Task: estimate the r2SCAN result for hexagonal Mn3Ge (P63/mmc) (+1.2% biaxial strain in the (11-20) plane).
Answer: average DOS within approximately ±0.2 eV of the Fermi level 0.750 states/eV per atom, spin polarization around the Fermi energy -34.02 %, largest local spin magnetic moment μ<sub>spin</sub> 3.641 μ_B, strain energy 1.997 meV/atom and avg. in-plane stress (+ = tension) 1.646 GPa
In the lab, unstrained Mn3Ge (hexagonal, breathing kagome, P63/mmc) shows an ordered moment of 2.2 μB (for Mn, 10 K, polarized neutron diffraction).

Task: estimate the optB88-vdW+SOC result for Ta<sub>3</sub>Mn<sub>2</sub>Fe (P4/mmm) (at the lattice parameters of V<sub>3</sub>Mn<sub>2</sub>Fe).
Answer: average DOS within approximately ±0.2 eV of the Fermi level 0.503 states/eV per atom, largest local spin magnetic moment μ<sub>spin</sub> 0.375 μ_B and highest atom-resolved orbital moment m<sub>L</sub> in absolute value 0.013 μ_B

Task: estimate the rSCAN result for AlLaSn (P4/nmm).
Answer: average DOS within approximately ±0.2 eV of the Fermi level 0.626 states/eV per atom

Task: estimate the WC result for Sc<sub>2</sub>NiZn (Amm2).
Answer: average DOS within approximately ±0.2 eV of the Fermi level 0.876 states/eV per atom and average Fermi velocity 2.454 10⁵ m/s

Q: What does PBEsol give for Heusler HfCu2Al (Fm-3m)?
A: The average DOS within approximately ±0.2 eV of the Fermi level is 0.301 states/eV per atom, the average Fermi velocity is 7.649 10⁵ m/s, the isotropically averaged Drude plasma energy is 5.702 eV and the ρ × λ (directional average) is 11.62 10⁻¹⁶ Ω m².

Task: estimate the PBEsol result for VFe3Se4 (P-43m).
Answer: average DOS within approximately ±0.2 eV of the Fermi level 0.971 states/eV per atom, spin polarization around the Fermi energy -68.20 %, Hill-averaged shear modulus G<sub>H</sub> 9.64 GPa, isotropic Young's modulus in the Voigt–Reuss–Hill (VRH) scheme 26.21 GPa, C<sub>11</sub> 59.99 GPa and C<sub>12</sub> 16.58 GPa

Q: What does optB86b-vdW give for FeCo<sub>3</sub>Pd<sub>2</sub> (P2/m) (at the lattice parameters of FeCo<sub>3</sub>Ni<sub>2</sub>)?
A: The average DOS within approximately ±0.2 eV of the Fermi level is 1.053 states/eV per atom, the spin polarization around the Fermi energy is -43.21 % and the largest local spin magnetic moment μ<sub>spin</sub> is 2.359 μ_B.

Task: estimate the r2SCAN result for TaMo<sub>3</sub> (P2/m).
Answer: average DOS within approximately ±0.2 eV of the Fermi level 0.417 states/eV per atom, average Fermi velocity 7.576 10⁵ m/s, isotropically averaged Drude plasma energy 6.966 eV and ρ × λ (directional average) 9.240 10⁻¹⁶ Ω m²

Q: What does rVV10 give for Zr<sub>2</sub>SSe<sub>2</sub>Te (P3m1)?
A: The average DOS within approximately ±0.2 eV of the Fermi level is 0.209 states/eV per atom, the Hill-averaged shear modulus G<sub>H</sub> is 17.34 GPa, the isotropic Young's modulus in the Voigt–Reuss–Hill (VRH) scheme is 44.34 GPa, the C<sub>11</sub> is 94.48 GPa, the C<sub>12</sub> is 24.11 GPa and the C<sub>13</sub> is 12.39 GPa.

Task: estimate the r2SCAN result for Ta4CSb2P (P-3m1).
Answer: average DOS within approximately ±0.2 eV of the Fermi level 0.453 states/eV per atom

Q: What does OFR2 give for Sc<sub>2</sub>Si (P-62m)?
A: The average DOS within approximately ±0.2 eV of the Fermi level is 1.203 states/eV per atom.

Task: estimate the LAK result for Pd<sub>2</sub>PtSn (P4/mmm) (-3% isotropic strain within the (001) plane) (remark: doubtful: the average over energy may be far from the value at the Fermi level itself, and can even change the other way).
Answer: average DOS within approximately ±0.2 eV of the Fermi level 0.224 states/eV per atom

Q: What does HSE06 give for RhPt<sub>2</sub>Zn (Cmmm) (-1.5% isotropic strain within the (001) plane)?
A: The average DOS within approximately ±0.2 eV of the Fermi level is 0.569 states/eV per atom, the average Fermi velocity is 6.231 10⁵ m/s and the avg. in-plane stress (+ = tension) is -5.789 GPa.

Q: What does PBEsol give for TiWAl (P6<sub>3</sub>/mmc)?
A: The average DOS within approximately ±0.2 eV of the Fermi level is 0.547 states/eV per atom, the Hill-averaged shear modulus G<sub>H</sub> is 74.30 GPa, the isotropic Young's modulus in the Voigt–Reuss–Hill (VRH) scheme is 196.6 GPa, the C<sub>11</sub> is 303.4 GPa, the C<sub>12</sub> is 166.7 GPa and the C<sub>13</sub> is 69.41 GPa.

Task: estimate the LAK result for MgPd<sub>2</sub>Sn (Fm-3m).
Answer: average DOS within approximately ±0.2 eV of the Fermi level 0.344 states/eV per atom and average Fermi velocity 10.11 10⁵ m/s

Task: estimate the LDA result for hexagonal InFeO<sub>3</sub> (P = 3 GPa) (remark: not the ground state).
Answer: average DOS within approximately ±0.2 eV of the Fermi level 0.721 states/eV per atom, spin polarization around the Fermi energy -72.53 % and largest local spin magnetic moment μ<sub>spin</sub> 2.385 μ_B

Q: What does HISS give for RuPd (R-3m)?
A: The average DOS within approximately ±0.2 eV of the Fermi level is 0.955 states/eV per atom and the average Fermi velocity is 5.198 10⁵ m/s.

Q: What does HSE12+SOC give for LaScIn<sub>4</sub> (P6/mmm) (remark: doubtful)?
A: The average DOS within approximately ±0.2 eV of the Fermi level is 0.330 states/eV per atom.

Task: estimate the HSE06 result for CsCl-type cobalt monosilicide (Pm-3m) (-2.25% isotropic strain within the (001) plane).
Answer: average DOS within approximately ±0.2 eV of the Fermi level 0.093 states/eV per atom, spin polarization around the Fermi energy 49.01 %, largest local spin magnetic moment μ<sub>spin</sub> 1.074 μ_B, strain energy 10.44 meV/atom and avg. in-plane stress (+ = tension) -7.695 GPa

Q: What does LAK give for L12 Cu<sub>3</sub>Al (Pm-3m)?
A: The average DOS within approximately ±0.2 eV of the Fermi level is 0.291 states/eV per atom and the average Fermi velocity is 10.92 10⁵ m/s.

Q: What does HISS give for Nb3TaMo4 (P4/mmm)?
A: The average DOS within approximately ±0.2 eV of the Fermi level is 0.560 states/eV per atom.

Task: estimate the HSE12s result for Ni<sub>6</sub>AlAs (P4/mmm).
Answer: average DOS within approximately ±0.2 eV of the Fermi level 0.424 states/eV per atom

Task: estimate the mBEEF result for Mn<sub>2</sub>CoZn (P4mm) (under biaxial strain of +1.5% in the (100) plane, other dimensions fixed).
Answer: average DOS within approximately ±0.2 eV of the Fermi level 0.710 states/eV per atom, average Fermi velocity 2.888 10⁵ m/s, spin polarization around the Fermi energy -49.99 % and largest local spin magnetic moment μ<sub>spin</sub> 4.027 μ_B

Q: What does r2SCAN+SOC give for HfAu<sub>5</sub>Al<sub>4</sub> (P4/mmm) (at the lattice parameters of HfIr<sub>5</sub>Al<sub>4</sub>)?
A: The average DOS within approximately ±0.2 eV of the Fermi level is 0.337 states/eV per atom.

Q: What does PBEsol give for Ir<sub>3</sub>Au (R-3m) (-1% isotropic strain within the (0001) plane)?
A: The average DOS within approximately ±0.2 eV of the Fermi level is 0.896 states/eV per atom, the average Fermi velocity is 5.329 10⁵ m/s, the strain energy is 6.230 meV/atom and the avg. in-plane stress (+ = tension) is -6.979 GPa.

Task: estimate the PBEsol result for NiAgGaAl (F-43m).
Answer: average DOS within approximately ±0.2 eV of the Fermi level 0.256 states/eV per atom, average Fermi velocity 10.06 10⁵ m/s, Hill-averaged shear modulus G<sub>H</sub> 24.69 GPa, isotropic Young's modulus in the Voigt–Reuss–Hill (VRH) scheme 69.81 GPa, C<sub>11</sub> 144.4 GPa and C<sub>12</sub> 129.6 GPa

Q: What does HSE06 give for MgAuZn<sub>2</sub> (I4/mmm)?
A: The average DOS within approximately ±0.2 eV of the Fermi level is 0.175 states/eV per atom, the average Fermi velocity is 12.30 10⁵ m/s, the Hill-averaged shear modulus G<sub>H</sub> is 34.88 GPa, the isotropic Young's modulus in the Voigt–Reuss–Hill (VRH) scheme is 92.17 GPa, the C<sub>11</sub> is 126.7 GPa and the C<sub>12</sub> is 59.80 GPa.

Task: estimate the r2SCAN result for tetracobalt nitride (Pm-3m) (+0.8% isotropic strain within the (001) plane).
Answer: average DOS within approximately ±0.2 eV of the Fermi level 0.971 states/eV per atom, spin polarization around the Fermi energy -79.95 %, largest local spin magnetic moment μ<sub>spin</sub> 2.103 μ_B, strain energy 1.829 meV/atom and avg. in-plane stress (+ = tension) 3.616 GPa
Experimentally, Co4N (Pm-3m) has an ordered moment of 1.75 μB (film, for Co, 17 K, polarised neutron reflectivity at 0.5 T).

Task: estimate the HSE06 result for Tl<sub>2</sub>SbBi (I-42d).
Answer: average DOS within approximately ±0.2 eV of the Fermi level 0.101 states/eV per atom

Task: estimate the HSE06 result for Ni<sub>2</sub>AlSi (Fm-3m).
Answer: average DOS within approximately ±0.2 eV of the Fermi level 0.206 states/eV per atom, average Fermi velocity 11.29 10⁵ m/s, Hill-averaged shear modulus G<sub>H</sub> 67.38 GPa, isotropic Young's modulus in the Voigt–Reuss–Hill (VRH) scheme 181.6 GPa, C<sub>11</sub> 245.2 GPa and C<sub>12</sub> 175.7 GPa

Task: estimate the PBEsol result for MoCuAl<sub>4</sub> (P4/mmm).
Answer: average DOS within approximately ±0.2 eV of the Fermi level 0.448 states/eV per atom, Hill-averaged shear modulus G<sub>H</sub> 28.19 GPa, isotropic Young's modulus in the Voigt–Reuss–Hill (VRH) scheme 77.75 GPa, C<sub>11</sub> 118.3 GPa, C<sub>12</sub> 111.2 GPa and C<sub>13</sub> 87.21 GPa

Q: What does PBEsol give for Zn<sub>3</sub>SeC<sub>3</sub> (P-6m2)?
A: The average DOS within approximately ±0.2 eV of the Fermi level is 0.317 states/eV per atom.